{"formula": "HfZrSe4", "sg": "#115", "xc": "MACE-MPA-0 (machine-learned potential)", "remark": "without LO-TO splitting", "highest-frequency Γ mode without LO–TO splitting [cm⁻¹]": 207}
{"formula": "cinnabar HgTe", "sg": "P3121", "case": "on the lattice of CdTe", "xc": "HSE06@PBE", "theoretical smallest direct gap [eV]": 0.927, "lab value": "unstrained HgTe (F-43m): band gap = 0 eV (a semimetal, at an unstated temperature)"}
{"formula": "Hg4SSeTe2", "sg": "#156", "xc": "PET-OMat-S (machine-learned potential)", "remark": "without LO-TO splitting", "highest-frequency Γ mode without LO–TO splitting [cm⁻¹]": 221}
{"formula": "cubic LaAlO3", "sg": "Pm-3m", "case": "-3% uniaxial strain along [110]", "xc": "HSE06@PBE", "theoretical VBM–CBM gap [eV]": 4.81, "lab value": "unstrained LaAlO3 (R-3c): band gap = 5.6 eV (single crystal, optical measurement)"}
{"formula": "Ge3N2O3", "sg": "#36", "xc": "PBE", "remark": "doubtful", "directionally averaged hole effective mass (harmonic mean) [m0]": 0.801}
{"formula": "Cs2Pb2Cl3Br3", "sg": "#115", "xc": "HSE06", "theoretical VBM–CBM gap [eV]": 2.74, "lab value": "CsPbBr1.5Cl1.5 (alloy, Pnma): band gap = 2.6 eV (diffuse reflectance)"}
{"formula": "MnI2", "case": "sheet, on the lattice of MgI2", "xc": "PBEsol", "theoretical VBM–CBM gap [eV]": 1.01}
{"formula": "SbI3Cl8", "sg": "#2", "xc": "PBE+D3(BJ)", "theoretical smallest direct gap [eV]": 0.945}
{"formula": "HfTi2VO8", "sg": "P2", "xc": "PBE", "remark": "doubtful", "density of states within about 0.4 eV of the Fermi energy [states/eV per atom]": 0.251, "near-E_F spin polarization [%]": 93.46}
{"formula": "RuNiCoAl2", "sg": "#107", "xc": "MACE-MPA-0 (machine-learned potential)", "volume per atom [Å³/atom]": 12.8}
{"formula": "Nb2O5", "sg": "#139", "xc": "PBE", "theoretical VBM–CBM gap [eV]": 1.07, "lab value": "Nb2O5 (amorphous): band gap = 3.4 eV"}
{"formula": "Mn6InGaC2", "sg": "#123", "xc": "r2SCAN", "remark": "doubtful: it includes the strain energy of another functional's geometry", "ΔH_f [eV/atom]": -0.10}
{"formula": "Mn3Al", "sg": "#139", "case": "(001) in-plane biaxial strain of -1%", "xc": "PBE", "total magnetic moment per atom [μB/atom]": 0.38}
{"formula": "gamma-Mg2SiO4", "case": "under uniaxial strain of +2% in the [001] direction", "xc": "rigid-ion Morse (force field)", "total energy per atom referenced to zero strain [meV atom⁻¹]": 2.565, "uniaxial stress (tension positive) [GPa]": 4.160}
{"formula": "SnHgSe2", "sg": "#166", "xc": "MACE-MPA-0 (machine-learned potential)", "elastic stiffness c11 [GPa]": 69.98, "elastic stiffness c12 [GPa]": 45.02, "elastic stiffness c13 [GPa]": 43.94, "elastic stiffness c33 [GPa]": 69.34, "elastic stiffness c44 [GPa]": 1.18}
{"formula": "CoAgCu", "sg": "#44", "xc": "PBEsol", "total magnetic moment per atom [μB/atom]": 0.54}